Simulation summary

compound  symmetry  case  experiment  functional  mean atomic volume [A^3/atom]
Hf3TiN4  Pm-3m  +3% biaxial strain in the (001) plane  -  PET-OMAD-S (machine-learned potential)  11
YTaO4  P-4m2  -  YTaO4 (P2/c): volume 12.25 Å³/atom (diffraction)  PBEsol  11
rutile TiO2  No. 136  -0.8% uniaxial strain parallel to [001]  unstrained TiO2 (P42/mnm): volume 10.41 Å³/atom (diffraction)  Buckingham (force field)  10
ZrTiO4  Pmmn  -  -  PBE  11
fluorite PrO2  Fm-3m  at 4 GPa  PrO2 (Fm-3m) at ambient pressure: volume 13.08 Å³/atom (diffraction)  r2SCAN  13
2H-MoTe2  No. 194  -  volume 24.96 Å³/atom (diffraction)  LDA  24
Co3Fe  No. 221  -  -  rev-vdW-DF2  11
MnCoPd2  Pmmm  -  -  MACE-MPA-0 (machine-learned potential)  14
Pd2InP  No. 31  -  -  r2SCAN  17
MgHgSe2  R3m  +2% biaxial strain in the (10-10) plane  -  LDA  27
NbSi7C8  No. 156  -  -  PET-OMAD-S (machine-learned potential)  11
rutile CrO2  -  -1.6% (110) biaxial strain  unstrained CrO2 (P42/mnm): volume 9.50 Å³/atom (diffraction)  PBEsol  9
RuNiSi2  No. 4  -2% (001) biaxial strain  -  PBEsol  12
C16 Zr2Fe  -  -  volume 19.01 Å³/atom (diffraction)  LDA  17
TiS2  P-3m1  -  volume 19.14 Å³/atom (diffraction)  vdW-DF-C09  18
Co3NiSi8  Cmmm  -1% uniaxial strain along [100]  -  PET-OMat-S (machine-learned potential)  13